First-principles data

formula & symmetry & system & functional & result & measured \\
\hline
Pb2SnS3 & Amm2, no. 38 & -0.5% axial strain in the [001] direction & HSE & calculated smallest direct gap 1.202 eV & - \\
BaZrV2O8 & P-3m1 & - & AM05 & calculated smallest direct gap 2.952 eV & - \\
chalcopyrite AgAlSe2 & - & +0.5% axial strain in the [001] direction & GGA-PBEsol & calculated smallest direct gap 1.076 eV & unstrained AgAlSe2 (I-42d): band gap 2.55 eV \\
C8H8OS2 & P-1, no. 2 & (001) plane strained biaxially by +1.5% & GW (G₀W₀@r2SCAN) & calculated smallest direct gap 4.125 eV & - \\
Se & C2221, no. 20 & - & DD-RSH-CAM & calculated smallest direct gap 1.993 eV & Se (P3221): smallest direct gap 1.95 eV (at an unstated temperature) \\
SiHCl3 & P63, no. 173 & pressurized to 2 GPa & HSE06+D3 & calculated smallest direct gap 7.509 eV & - \\
In2Al6AsPSb6 & Cm, no. 8 & (001) plane strained biaxially by -1.5% & HSE & calculated smallest direct gap 0.750 eV; strain-induced change in total energy 5.141 meV/atom; mean biaxial stress (tension positive) -1.957 GPa & - \\
PbSnO3 & I4/mcm & - & AM05 & calculated smallest direct gap 2.096 eV & PbSnO3 (Fd-3m): band gap 2.8 eV (powder, UV-vis diffuse reflectance) \\
K6OSe2 & P-3m1, no. 164 & +4.5% shear, axes [1-100] and [0001] & AM05 & calculated smallest direct gap 1.657 eV & - \\
PoSe2 & C2/m & - & HSE06+D3(BJ) & calculated smallest direct gap 0.882 eV; Voigt–Reuss–Hill shear modulus 24.67 GPa; VRH-averaged elastic modulus E 61.58 GPa; isotropic Poisson ratio (VRH) 0.248 & - \\
tetragonal BiOBr & P4/nmm, no. 129 & (001) plane strained biaxially by -4.5% & HSE06+D3 & calculated smallest direct gap 4.246 eV; median optical transition energy 7.101 eV; strain-induced change in total energy 46.33 meV/atom; mean biaxial stress (tension positive) -7.858 GPa & unstrained BiOBr (P4/nmm): smallest direct gap 3.0 eV (293 K, optical absorption) \\
MgSnF6 & Fm-3m & - & SCAN & calculated smallest direct gap 5.993 eV & - \\
AuCl3 & P21/c & -0.5% uniaxial strain along [100] & GW (G₀W₀@r2SCAN) & calculated smallest direct gap 3.682 eV & - \\
HfPt2Se6 & C2/m, no. 12 & - & HSE & calculated smallest direct gap 1.490 eV & - \\
AgAlS2 & Ama2, no. 40 & - & B1WC & calculated smallest direct gap 1.302 eV & AgAlS2 (I-42d): band gap 3.13 eV (single crystal, room-temperature gap) \\
KLiZnO2 & C2/m, no. 12 & +3.6% axial strain in the [001] direction & HSE & calculated smallest direct gap 3.859 eV & - \\